Computed values

When a two-dimensional structure of SeTe₃W₂ [Cm] (4-layer) is calculated with r2SCAN+rVV10, the calculated band gap is 0.50 eV.
When Ba2Co3O5 [Immm] is calculated with rigid-ion Morse (force field) (remark: doubtful: it relaxed to a cell whose proportions differ from the given one's by over 8%), the volume is 14.4 Å³/atom.
We ran DFT-LDA on a neutral Al monovacancy (site 1 of 2) in Al₂As₆GaIn₃ [Cm] (36-atom cell, chemical potentials of the pure elements) (remark: doubtful: it includes the strain energy of another functional's geometry) and found that its formation energy is 4.16 eV.
When La substituting for Y (15-fold site) in Y5Sb3 [P63/mcm] (1 in 20) is calculated with DFT (PBEsol), the density of states within about 0.4 eV of the Fermi level is 0.795 states/eV per atom.
When the AsBiHg(11-20) surface [R3m] (4.0 Å thick) is calculated with r2SCAN meta-GGA (remark: doubtful), the density of states within about 0.2 eV of the Fermi level is 0.480 states/eV per atom.
We ran GAM on a Ge substitutional on Sb in Cu₃La₃Sb₄ [I-43d] (12.5% Ge doping) and found that its calculated gap between filled and empty levels is 0.000 eV.
We ran r2SCAN+D3(BJ) on a C substitutional on B (5-fold site) in B₃CsH₈ [Cmcm] (substitution level 1/18) and found that its net spin moment of the cell is 1 μB and its largest spin moment on one atom is 0.085 μB.
When the Cd₂S₂TeZn(010) surface [Imm2] (8.4 Å thick) is calculated with r2SCAN meta-GGA, the ionization potential is 5.32 eV.
When CuGe₂La₂Pd [P-6m2] is calculated with HSE06 hybrid DFT, the density of states within about 0.4 eV of the Fermi level is 0.445 states/eV per atom.
We ran DFT (PBEsol) on Sn substituting for Cr in CuInCr4S8 [F-43m] (1 in 8) and found that its lattice constant a is 10.04 Å, its mean distance from the doped site to its 6 nearest neighbours is 2.585 Å and its change in volume per atom is 2.373 %.
We ran DFT (PBEsol) on SSeTl₄ [P-1] and found that its elastic Debye temperature is 113.3 K.
We ran OFR2 on the AgCaF₄(110) surface [I4₁/a] (8.1 Å thick) and found that its ionization potential is 7.34 eV.
We ran MS-PBEl on a Hg substitutional on Al (8-fold site) in Al₃PdRh₂ [P4/mmm] (16.7% Hg doping) and found that its density of states within about 0.4 eV of the Fermi level is 0.305 states/eV per atom.
Measurements on B2CNi2Sc (I4/mmm) find a = 3.37, c = 10.703 Å (powder). We ran r2SCAN meta-GGA on B₂CNi₂Sc [I4/mmm] and found that its lattice constant a is 3.362 Å, its lattice constant c is 10.61 Å, its density is 5.425 g/cm³, its mean distance to the nearest neighbour is 1.820 Å and its shortest distance between two atoms is 1.480 Å.
We ran optB86b-vdW on the Br₃K(110) surface [P-1] (10.9 Å thick) (remark: doubtful: it includes the strain energy of another functional's geometry) and found that its surface energy is 0.18 J/m2.
We ran DFT (PBEsol) on a Zn substitutional on Ni in As₂NiSrV [I-4m2] (substitution level 1/5) and found that its density of states within about 0.4 eV of the Fermi level is 0.576 states/eV per atom, its spin polarisation near the Fermi level is 35.01 %, its net spin moment of the cell is 6.417 μB and its largest spin moment on one atom is 1.216 μB.
When CrPt₉Sc₂ [P4/mmm] is calculated with r2SCAN+rVV10, the density of states within about 0.4 eV of the Fermi level is 0.791 states/eV per atom, the spin polarisation near the Fermi level is 26.46 % and the largest spin moment on one atom is 3.299 μB.
We ran HSE06 hybrid DFT on CsCaBr3 [Cmcm] and found that its calculated smallest direct gap is 5.561 eV.
We ran HSE06 hybrid DFT on a C substitutional on N (site 2 of 5) in CsN₉Sr [C2/c] (substitution level 1/36) and found that its calculated widest gap near the Fermi level is 2.374 eV, its calculated gap between filled and empty levels is 2.125 eV, its net spin moment of the cell is 1 μB and its largest spin moment on one atom is 0.291 μB.
We ran r2SCAN meta-GGA on NiPt₂Zn [I4/mmm] and found that its formation energy is -0.37 eV/atom.
When MgSr₈ [I4/mmm] is calculated with OFR2 (remark: doubtful: it includes the strain energy of another functional's geometry), the formation energy is 0.03 eV/atom.
When neutral antisite As on the Ga sublattice in AlAs₂Ga [Cm] (40-atom cell, chemical potentials of the pure elements) is calculated with DFT (PBEsol), the formation energy is 0.37 eV.
We ran HSE06 hybrid DFT on a Re substitutional on Mo (next to 8 Mo and 4 Ni) in Mo₆NiPt [P4/mmm] (substitution level 1/24) and found that its density of states within about 0.4 eV of the Fermi level is 0.625 states/eV per atom.
When Mn substituting for Pd in PtPdNi6 [P4/mmm] (1 in 4) is calculated with MACE-MPA-0 (machine-learned potential), the substitution energy is -0.48 eV.